Calculated properties

Crystal, Symmetry, Case, Functional, Remark, Result, experiment
cubic FrAsN2, Fd-3m, -, PET-MAD-S 1.6 (machine-learned potential), -, V/N 17.4 Å^3/atom, -
YSi2, P6/mmm, "+3.6% uniaxial strain along [1-100], other dimensions held", HISS, -, lowest ω_opt(Γ) (< 0 if imaginary) 115.4 cm^-1, -
tetragonal BeZnSe2, P-4m2, +1% uniaxial deformation along [001], PBEsol+D3, -, calculated lowest direct band-gap energy E_dir 2.237 eV, -
tetragonal Hf4Ge4Se3S, I4mm, -, DFT (PBEsol), -, enthalpy of formation -1.05 eV atom⁻¹, -
Pt6SiGe3, C2/m, -, vdW-DF2, -, DOS near EF (about ±0.2 eV) 0.451 states/eV per atom, -
rhombohedral strontium zincate, R-3m, at 12 GPa, PET-OMAD-S (machine-learned potential), without LO-TO splitting, highest Γ-point phonon frequency 830 cm^-1, -
monoclinic Ga2S2Se, Cc, -, r²SCAN+SOC, -, V/N 23.3 Å^3/atom, -
tetragonal lithium indium disulfide, I4/mcm, -, AM05, -, V/N 20.4 Å^3/atom, LiInS2 (Pna21): volume 22.43 Å³/atom (diffraction)
tetragonal MnFeZnAl3, I4/mmm, -, PBEsol+SOC, -, total magnetic moment per atom 0.26 μB/atom, -
hexagonal KIF2, P63/mmc, ε_biax = +3% in the (10-10) plane, HSEsol, without LO-TO splitting, highest Γ-point phonon frequency 480 cm^-1, -
Pt2Mo-type VNi2, Immm, ε_biax = -0.8% in the (001) plane, DFT (PBEsol), -, DOS near EF (about ±0.2 eV) 0.823 states/eV per atom; average vF 3.578 10⁵ m/s; energy relative to the unstrained structure 1.960 meV per atom; ⟨σ∥⟩ (tension positive) -3.768 GPa, -
tetragonal In3GaP4, P-4m2, -, WC, doubtful: it includes the strain energy of another functional's geometry, enthalpy of formation -0.24 eV atom⁻¹, -
orthorhombic Al3Rh3NiPd2Zn3, Imm2, -, MACE-MPA-0 (machine-learned potential), doubtful: the cell is unstable against strain in DFT, bulk elastic modulus 166 GPa, -
orthorhombic BaMgCdGe2, F222, -, DFT (PBEsol), -, V/N 24.1 Å^3/atom, -
Al3NAs2, I-4m2, at 8 GPa, DFT (r2SCAN), -, ΔV/V -6.839 %, -
monoclinic Pb7Se2Te5, C2/m, -, hybrid DFT (HSE06), doubtful, CBM effective mass 0.14 m_e, -
WPt2Cu, Pmmm, -, EAM (force field), -, bulk elastic modulus 204 GPa, -
hexagonal HfGe, P63/mmc, -, DFT (r2SCAN), -, V/N 19.7 Å^3/atom, -
orthorhombic MgZn2S3, Imm2, -, DFT (r2SCAN), -, enthalpy of formation -1.21 eV atom⁻¹, -
orthorhombic SrCuO2, Cmcm, "[010], [001] shear strain component = +3.6%", DFT (PBEsol), without LO-TO splitting, highest Γ-point phonon frequency 578 cm^-1, "unstrained SrCuO2 (Cmcm): highest zone-centre phonon 580 cm⁻¹ (single crystal, polarized far-infrared reflectivity fit)"
BaIr2Cd, R-3m, -, hybrid DFT (HSE06), -, V/N 25.9 Å^3/atom, -
Ti3VAl2C2, P3m1, -, PET-OMat-S (machine-learned potential), -, G_Hill 109.2 GPa; Young's modulus (Voigt–Reuss–Hill average) 259.7 GPa; second-order elastic constant C11 286.5 GPa; second-order elastic constant C12 69.78 GPa; second-order elastic constant C13 65.66 GPa; second-order elastic constant C33 279.3 GPa, -
orthorhombic Sr2Lu2AgAuS6, Amm2, -, r²SCAN+D4, doubtful: it includes the strain energy of another functional's geometry, enthalpy of formation -1.84 eV atom⁻¹, -
tetragonal In2Ga2AlAs5, I-4m2, ε_biax = +1.6% in the (001) plane, hybrid DFT (HSE06), without LO-TO splitting, highest Γ-point phonon frequency 359 cm^-1, -
trigonal MgZn3S4, P3m1, -, hybrid DFT (HSE06), -, calculated bandgap energy 3.52 eV, "Zn0.75Mg0.25S (alloy, P63mc): band gap 3.95 eV (film, 300 K, optical transmission)"
orthorhombic indium(II) sulfide, Pnnm, ε_biax = +1.6% in the (001) plane, PBE0-1/3, doubtful: the result may owe much to the strain of another method's geometry, calculated bandgap energy 3.36 eV, "unstrained InS (orthorhombic, Pnnm): band gap 2.11 eV (single crystal, 10 K, optical absorption)"
ScTiPt4Al2, P4/mmm, on the lattice of ScTiNi4Al2, WC, -, DOS near EF (about ±0.2 eV) 0.570 states/eV per atom, -
monoclinic Ga2Ge, C2/m, -, hybrid DFT (HSE06), "doubtful: the cells may differ in a second way, such as a distortion that only some of them made, so their differences needn't come from the stated change", enthalpy of formation 0.19 eV atom⁻¹, -
rhombohedral magnesium carbodiimide, R-3m, -3% uniaxial deformation along [11-20], DFT (PBEsol), -, V/N 10.6 Å^3/atom, -
rhombohedral Y2Sc2AlN5, R3m, -1% uniaxial deformation along [1-100], hybrid DFT (HSE06), -, calculated bandgap energy 1.08 eV, -
Y2AlInBr8, P-1, on the lattice of Y2AlInI8, GW (G₀W₀@r²SCAN), -, calculated bandgap energy 4.27 eV, -
orthorhombic BaGe2F6, Immm, -, hybrid DFT (HSE06), -, calculated lowest direct band-gap energy E_dir 4.893 eV, -